Computed values

ordered Sn0.5Si0.5O2 in P2, #3 by PBE => length of lattice vector a 5.853 Å, b 5.144 Å, lattice parameter c 9.484 Å, ρ 3.679 g/cm3, mean nearest-neighbor separation 1.724 Å, lattice parameter β (conventional cell) 91.58 deg
In2Al2N3P in Pmm2, #25 by r2SCAN => length of lattice vector a 3.425 Å, b 3.534 Å, lattice parameter c 9.849 Å, ρ 4.967 g/cm3, mean nearest-neighbor separation 2.049 Å, shortest bond length from N to its first coordination sphere 1.935 Å
wakefieldite (yttrium vanadate) by PBE+U => length of lattice vector a 7.205 Å, lattice parameter c 6.358 Å; vs experiment: a = 7.119, c = 6.293 Å (zircon type, X-ray diffraction)
SrMnCO2 in Pmmm, #47, uniaxial [100] strain of -1% by PBEsol => length of lattice vector a 3.654 Å, b 3.883 Å, lattice parameter c 3.963 Å, ρ 5.509 g/cm3, mean nearest-neighbor separation 2.049 Å, shortest bond length from O to its first coordination sphere 1.942 Å
WMoTe4, sheet, +1.5% uniaxial strain in its plane, at right angles to a shortest lattice vector by PBEsol => length of lattice vector a 3.485 Å, b 6.143 Å, mean nearest-neighbor separation 2.708 Å, out-of-plane distance between the outermost atoms 3.596 Å, shortest bond length from W to its first coordination sphere 2.711 Å, maximum distance from W to its first-shell neighbors 2.718 Å
BaSnP2O8 in C2/m, +2.4% uniaxial strain along [001] by PBEsol => length of lattice vector a 8.180 Å, b 5.228 Å, lattice parameter c 8.066 Å, ρ 4.306 g/cm3, mean nearest-neighbor separation 1.683 Å, shortest bond length from Sn to its first coordination sphere 2.008 Å; vs experiment: BaSnP2O8 (C2/m): a = 8.214, b = 5.246, c = 7.894 Å (single crystal, single-crystal X-ray diffraction, on the paper's own axes); unstrained BaSnP2O8 (C2/m): density 4.369 g/cm³ (single crystal, 298 K, X-ray density, single-crystal X-ray diffraction)
MnFePt6 in I4/mmm by PBEsol => length of lattice vector a 5.468 Å, lattice parameter c 7.701 Å, ρ 18.48 g/cm3, mean nearest-neighbor separation 2.728 Å
CaMn2Te3 in P-3m1 by PBEsol (remark: not the ground state) => length of lattice vector a 4.137 Å, lattice parameter c 10.29 Å, ρ 5.800 g/cm3, mean nearest-neighbor separation 2.893 Å